Calculated properties

HSE06 hybrid DFT predicts that Mg6TiO8 (Fm-3m) has a calculated widest gap near the Fermi level of 5.543 eV and a calculated gap between filled and empty levels of 5.543 eV. HSE06 hybrid DFT predicts that Li5HF4 (R-3m) has a calculated widest gap near the Fermi level of 6.518 eV and a calculated gap between filled and empty levels of 6.518 eV. HSE06 hybrid DFT gives In8P5As3 (P3m1) a calculated widest gap near the Fermi level of 0.942 eV and a calculated gap between filled and empty levels of 0.942 eV. DD-RSH-CAM predicts that neutral selenium on the sulfur site (Se(S)) in Li4SSe (P4/mmm) (calculated in a cell of 48 atoms) has a calculated widest gap near the Fermi level of 4.644 eV and a calculated gap between filled and empty levels of 4.644 eV. HSE06 hybrid DFT gives Zn substituting for Ga (site 2 of 2) in InGaAl2Sb4 (Amm2) (1 in 4) a calculated widest gap near the Fermi level of 0.982 eV and a calculated gap between filled and empty levels of 0.000 eV. HSE06 hybrid DFT gives a neutral Ga-on-In antisite in InGa3P2As2 (P3m1) (32-atom cell) a calculated widest gap near the Fermi level of 1.437 eV and a calculated gap between filled and empty levels of 1.437 eV. HSE06 hybrid DFT gives lutetium replacing tantalum (Lu(Ta)) in Zn3Ta2O8 (C2/c) (site fraction 1/4) (remark: doubtful: the cell isn't fully relaxed) a calculated widest gap near the Fermi level of 2.953 eV, a calculated gap between filled and empty levels of 1.710 eV, a net spin moment of the cell of 2 μB and a largest spin moment on one atom of 0.842 μB. As measured, undoped Zn3Ta2O8 (C2/c) has a band gap of 4.5 eV (powder, UV-Vis diffuse reflectance). HSE06 hybrid DFT gives arsenic replacing phosphorus (As(P)) (site 1 of 3) in In3Ga2P5 (C2) (site fraction 1/15) a calculated widest gap near the Fermi level of 1.730 eV and a calculated gap between filled and empty levels of 1.730 eV. HISS gives Ag substituting for Al (4-fold site) in sillimanite (Al2SiO5) (Pnma) (1 in 16) (remark: doubtful: the cell isn't fully relaxed) a calculated widest gap near the Fermi level of 5.426 eV and a calculated gap between filled and empty levels of 2.623 eV. Experiment gives undoped Al2SiO5 (Pnma) a band gap of 9.1 eV (single crystal, XPS valence edge plus core-level electron energy loss onset). HSE06 hybrid DFT predicts that SiO2 (silicon dioxide) (C2/m) has a calculated widest gap near the Fermi level of 7.337 eV and a calculated gap between filled and empty levels of 7.337 eV. Measurements on SiO2 (quartz, P3121) find a band gap of 9.0 eV (approximate). r2SCAN+SOC gives a neutral vacancy on the aluminum sublattice (V(Al)) (site 6 of 6) in Al3NP2 (P3m1) (calculated in a cell of 48 atoms) (remark: doubtful: the moment doesn't fit the electron count, so bands are partly filled on this k-mesh) a calculated widest gap near the Fermi level of 0.648 eV and a calculated gap between filled and empty levels of 0.000 eV. HSE06 hybrid DFT predicts that Ag substituting for Ca in CaPbHf2O6 (Imm2) (1 in 4) has a calculated widest gap near the Fermi level of 4.011 eV, a calculated gap between filled and empty levels of 0.100 eV and a largest spin moment on one atom of 0.128 μB. DFT-LDA gives CdZnI4 (P-4m2) a calculated widest gap near the Fermi level of 1.942 eV and a calculated gap between filled and empty levels of 1.942 eV. HSE06 hybrid DFT predicts that Ge substituting for N (6-fold site) in ZnHfN2 (P3m1) (1 in 18) has a calculated widest gap near the Fermi level of 0.955 eV, a net spin moment of the cell of 1 μB and a largest spin moment on one atom of 0.310 μB. HSE06 hybrid DFT predicts that a neutral vacancy on the potassium sublattice (V(K)) in RbKAgP (P21/m) (calculated in a cell of 32 atoms) (remark: doubtful: the k-mesh, or the interpolation on it, may be too coarse) has a calculated widest gap near the Fermi level of 1.499 eV. HSE06 hybrid DFT predicts that Cd2HgSTe2 (I-4m2) has a calculated widest gap near the Fermi level of 0.766 eV and a calculated gap between filled and empty levels of 0.766 eV. r2SCAN meta-GGA predicts that chlorine replacing oxygen (Cl(O)) (site 3 of 3) in La2CrO6 (C2/c) (site fraction 1/24) (remark: doubtful) has a calculated widest gap near the Fermi level of 1.669 eV. Measurements on undoped La2CrO6 (C2/c) find a band gap of 2.39 eV (powder, diffuse reflectance absorption edge). HSE06 hybrid DFT gives As substituting for P (site 1 of 6) in InAlP2 (Cm) (1 in 18) a calculated widest gap near the Fermi level of 2.146 eV and a calculated gap between filled and empty levels of 2.146 eV. In experiments on In0.5Al0.5P (zincblende random alloy, F-43m), the smallest direct gap is 2.6 eV (film, low-temperature optical absorption). evGW@r2SCAN predicts that CsCaMnCl6 (C2) (remark: doubtful) has a calculated widest gap near the Fermi level of 4.468 eV. GGA-PBEsol gives CsRb2Ag3As2 (R-3m) a calculated widest gap near the Fermi level of 1.192 eV and a calculated gap between filled and empty levels of 1.192 eV. HSE06 hybrid DFT gives CsRb2Ag3Bi2 (R-3m) a calculated widest gap near the Fermi level of 1.578 eV and a calculated gap between filled and empty levels of 1.578 eV. HSE06 hybrid DFT gives a neutral native fluorine interstitial (F(i)) in Na2SnF6 (sodium hexafluorostannate) (P42/mnm) (calculated in a cell of 36 atoms) (remark: doubtful) a calculated widest gap near the Fermi level of 4.246 eV. HSE06 hybrid DFT gives lead replacing indium (Pb(In)) (next to 4 P) in AgIn3P2Se2 (P-4m2) (site fraction 1/12) a calculated widest gap near the Fermi level of 0.363 eV and a calculated gap between filled and empty levels of 0.000 eV. DFT-LDA gives W2MoSe2Te4 (P3m1) a calculated widest gap near the Fermi level of 0.476 eV and a calculated gap between filled and empty levels of 0.476 eV. TPSS predicts that CsZnAs (P63/mmc) has a calculated widest gap near the Fermi level of 0.429 eV and a calculated gap between filled and empty levels of 0.429 eV. HSE06 hybrid DFT gives lithium replacing magnesium (Li(Mg)) (site 3 of 3) in Mg3ZnO4 (C2/m) (site fraction 1/12) a calculated widest gap near the Fermi level of 3.193 eV, a calculated gap between filled and empty levels of 0.752 eV, a net spin moment of the cell of 1 μB and a largest spin moment on one atom of 0.508 μB. HSE06 hybrid DFT gives antimony replacing boron (Sb(B)) in Mg3BN3 (magnesium boron nitride) (P4/mmm) (site fraction 1/8) a calculated widest gap near the Fermi level of 0.659 eV, a calculated gap between filled and empty levels of 0.000 eV, a net spin moment of the cell of 0.000 μB and a largest spin moment on one atom of 0.295 μB. r2SCAN meta-GGA gives a neutral Zn vacancy in La2CdZnAs2O2 (P-4m2) (32-atom cell) a calculated widest gap near the Fermi level of 1.442 eV and a calculated gap between filled and empty levels of 0.000 eV. GGA-PBEsol predicts that a neutral Zn vacancy in MgCdZn2O4 (P-42m) (32-atom cell) has a calculated widest gap near the Fermi level of 1.035 eV and a calculated gap between filled and empty levels of 0.000 eV. r2SCAN meta-GGA gives antimony replacing tungsten (Sb(W)) in NiWO4 (nickel(II) tungstate) (P2/c) (site fraction 1/4) (remark: not the ground state) a calculated widest gap near the Fermi level of 1.125 eV and a calculated gap between filled and empty levels of 0.000 eV. As measured, NiWO4 (P2/c) has an optical gap of 3.0 eV (from a Tauc plot that assumes an indirect gap, at room temperature, by optical absorption, on a platelet of compacted powder). DD-PBE0 predicts that germanium replacing tin (Ge(Sn)) in Cs2ZnSnTe4 (I-42m) (site fraction 1/4) has a calculated widest gap near the Fermi level of 1.833 eV and a calculated gap between filled and empty levels of 1.833 eV. SCAN0 predicts that h-yttrium indium oxide has a calculated widest gap near the Fermi level of 4.554 eV and a calculated gap between filled and empty levels of 4.554 eV. When YInO3 (P63cm) is measured, the band gap is 3.8 eV (powder, diffuse reflectance edge).